Simulation summary

1. BeHgZn3Se5 in Imm2: SCAN+rVV10 ΔEf -0.65 eV/atom
2. orthorhombic FeCoSi in Pnma: PBEsol (remark: doubtful: the run may have ended in a false, metastable or unconverged electronic or spin state) volume per atom 10.5 Å3/atom
3. trigonal Al2CuInO5 in P3m1: revTPSS (remark: doubtful: it includes the strain energy of another functional's geometry) ΔEf -1.84 eV/atom
4. monoclinic YCuGeS3 in P2_1/m: LDA calculated minimum direct band gap 1.231 eV
5. SrCd2P2 in P-3m1: MACE-MPA-0 (machine-learned potential) C44 27.32 GPa, Hill-averaged Poisson ratio 0.280, isotropic aggregate VP 4.331 km/s, polycrystalline shear wave velocity 2.395 km/s, ΘD (elastic) 274.1 K
6. monoclinic HF3 in P2_1/m: r2SCAN+D3(BJ) (remark: doubtful: it relaxed to a cell whose proportions differ from the given one's by over 8%) ΔEf -0.79 eV/atom
7. hexagonal WC in P-6m2: r2SCAN C33 991.4 GPa, C44 314.0 GPa, Hill-averaged Poisson ratio 0.206, isotropic aggregate VP 7.165 km/s, polycrystalline shear wave velocity 4.361 km/s, ΘD (elastic) 655.6 K; vs experiment: C33 972 GPa (single crystal), C44 328 GPa (single crystal, ultrasonic pulse-echo), Poisson's ratio 0.22 (hexagonal), longitudinal speed of sound 6655 m/s, transverse speed of sound 4.4 km/s (ceramic, 98.5% dense, sound velocity measurement), Debye temperature 617 K (from elastic constants, per gram-atom basis, average or preferred value)
8. V4Pd4AgAu3 in C2, -1% biaxial strain in the (001) plane: PBEsol+DMFT largest persistent d-electron local moment in the paramagnet 0.850 μ_B, largest instantaneous d-shell magnetic moment 2.211 μ_B, mass enhancement m*/m 1.662
9. tetragonal LaFeSi in P4/nmm, (100) biaxial strain, ε = +1.5%: HSE06 calculated band-gap energy 0.00 eV
10. orthorhombic CaAu2SiSe4 in I222: MS0 electron effective mass 0.29 m_0
11. tetragonal CaCuZnGe2 in I-4m2: HSE12 bulk elastic modulus 74 GPa
12. monoclinic Ga4Al3InAs6Sb2 in Cm, +2.4% axial strain in the [100] direction: PBEsol E_strain 4.060 meV/atom, tension-positive uniaxial stress 2.219 GPa